Simulation summary

Within r²SCAN+rVV10, ordered KZr0.5Ti0.5O3 [Cm, no. 8] (+1.6% uniaxial strain along [100]) is found to have a volume per atom of 13 A^3/atom.
Within PBEsol, the nickel aluminum boride Ni2AlB2 [Cmmm, no. 65] is found to have a volume per atom of 9 A^3/atom.
Within r²SCAN, Pd3Si4 [C2/m] (+2% biaxial strain in the (100) plane) is found to have a volume per atom of 16 A^3/atom.
C4 Mo2 Nb1 Si1 [P3m1, no. 156] (P3m1 order with 10% unlike pairs) was studied in PET-OMat-S (machine-learned potential), where its volume per atom equals 13 A^3/atom.
Within PBEsol, Ag2Cr3TaS8 [R-3m] (spins parallel) is found to have a volume per atom of 18 A^3/atom.
the cadmium zinc sulfide Cd2ZnS3 [P3m1, no. 156] was studied in r²SCAN, where its volume per atom equals 23 A^3/atom.
Pd2CuAl intermetallic [Fm-3m, no. 225] was studied in SevenNet-l3i5 (machine-learned potential), where its volume per atom equals 14 A^3/atom.
Within r²SCAN, the aluminum bismuth selenide AlBiSe [Cmc21, no. 36] is found to have a volume per atom of 30 A^3/atom.
Within HSE06, chalcopyrite silver gallium ditelluride (+0.5% biaxial strain in the (001) plane) is found to have a volume per atom of 31 A^3/atom. In experiments on unstrained AgGaTe2 (I-42d), the volume is 29.51 Å³/atom (diffraction).
Within r²SCAN, LaAu2CdGa2 intermetallic [P-3m1, no. 164] is found to have a volume per atom of 21 A^3/atom.
Within MACE-MPA-0 (machine-learned potential), Au2 Ba1 Se4 Si1 [I222, no. 23] is found to have a volume per atom of 29 A^3/atom.
ordered Hf0.5Ti0.5O2 [P-421m, no. 113] (+0.5% biaxial strain in the (001) plane) was studied in PET-OMat-S (machine-learned potential), where its volume per atom equals 12 A^3/atom.